When rhombohedral Sc4Hf3O12 in No. 148 is calculated with DFT-HSE06, the computed smallest direct gap is 6.02 eV, the ρ is 6.86 g/cm3 and the E_hull (compound itself excluded from the hull) is 16 meV atom⁻¹.
When tetragonal NaIr5Zn2Al2As in No. 139 is calculated with DFT-r2SCAN, the ρ is 12.46 g/cm3, the E_hull (compound itself excluded from the hull) is 31 meV atom⁻¹, the E_coh is 5.11 eV per atom and the electronic density of states at the Fermi level N(EF) is 0.34 per eV per atom.
When cubic YScMg14 in No. 216 is calculated with DFT-r2SCAN (remark: the magnetic order is undecided), the magnetization M is 0.00 μ_B/atom.
When orthorhombic Mo25Re3 in No. 38 is calculated with DFT-r2SCAN, the formation energy is 0.02 eV per atom.
We ran DFT-r2SCAN on orthorhombic ordered In0.2Al0.8N in No. 36 and found that its atomic volume is 11.3 Å^3/atom.
When tetragonal SiC in No. 136 is calculated with DFT-HSE06, the atomic volume is 10.7 Å^3/atom. Experiment gives SiC (R3m) a volume of 10.36 Å³/atom (diffraction).
We ran DFT-r2SCAN on hexagonal CoRu3 in No. 194 and found that its highest magnetic moment on any atom is 1.35 Bohr magnetons, its spontaneous magnetization is 0.00 T, its magnitude of the spin polarization at the Fermi level is 0.00 % and its energy change from FM to the most stable non-FM ordering is -36 meV per magnetic atom.
When Ba3Nb2O6N in I4/mmm is calculated with DFT-r2SCAN (remark: the magnetic order is undecided), the magnetization M is 0.06 μ_B/atom.
We ran r²SCAN+rVV10 on tetragonal Ca2LaAl3Sn2O12 in No. 142 and found that its modulus of rigidity is 80 GPa and its E-modulus is 203 GPa.
When trigonal ScHf3W2C6 in No. 156 is calculated with DFT-r2SCAN, the formation energy is -0.70 eV per atom.
We ran DFT-r2SCAN on hexagonal CsLuAu2Sb2 in No. 194 and found that its magnetization M is 0.00 μ_B/atom.
When cubic MnAs in No. 225 (double counting: fixed, kelvin: 600) is calculated with r²SCAN+DMFT at 600 K with a fixed double counting, the proportion of states on the magnetic ions at the poorer edge of the DMFT band gap, defined as 0 if the gap is absent or set by a broad band is 0.00 %.
When hexagonal Fe6Si2P in No. 189 is calculated with DFT-r2SCAN, the computed electronic band gap is 0.00 eV.
We ran DFT-r2SCAN on tetragonal YUO4 in No. 141 and found that its modulus of rigidity is 68 GPa and its E-modulus is 184 GPa.
When tetragonal SmCu2Si2 in No. 139 is calculated with DFT-r2SCAN, the ρ is 6.92 g/cm3, the E_hull (compound itself excluded from the hull) is -89 meV atom⁻¹ and the electronic density of states at the Fermi level N(EF) is 0.24 per eV per atom.
We ran DFT-r2SCAN on the (10-11) surface of NaSr5Mn6O18 in P63 and found that its E_surf is 1.12 J m⁻².
When hexagonal Ta2IrAl3 in No. 194 is calculated with DFT-r2SCAN, the ρ is 11.53 g/cm3, the E_hull (compound itself excluded from the hull) is -60 meV atom⁻¹, the E_coh is 6.29 eV per atom and the electronic density of states at the Fermi level N(EF) is 0.51 per eV per atom.
We ran r²SCAN+rVV10 on triclinic ordered In0.5Al0.5N in No. 1 and found that its magnetization M is 0.00 μ_B/atom.
When a (112)-oriented tetragonal Cr4ReB3 surface in No. 140 is calculated with DFT-r2SCAN, the E_surf is 2.86 J m⁻².
When the (112) surface of Hf3GeO8 in I-42m is calculated with DFT-r2SCAN, the E_surf is 1.55 J m⁻².
When a (10-1)-oriented monoclinic KHf4Nb2N9 surface in No. 10 is calculated with DFT-r2SCAN (remark: may be polar), the E_surf is 1.27 J m⁻².
When tetragonal Ba2AgWO6 in No. 87 is calculated with r²SCAN+U, the mass of O2 liberated in step 1 per unit mass of starting material is 1.6 %.
When HfZr2CTe in Pnma is calculated with DFT-r2SCAN, the magnetization M is 0.00 μ_B/atom.
We ran r²SCAN+rVV10 on a (40-1)-oriented monoclinic LiBaAl3N4 surface in No. 8 and found that its E_surf is 1.21 J m⁻².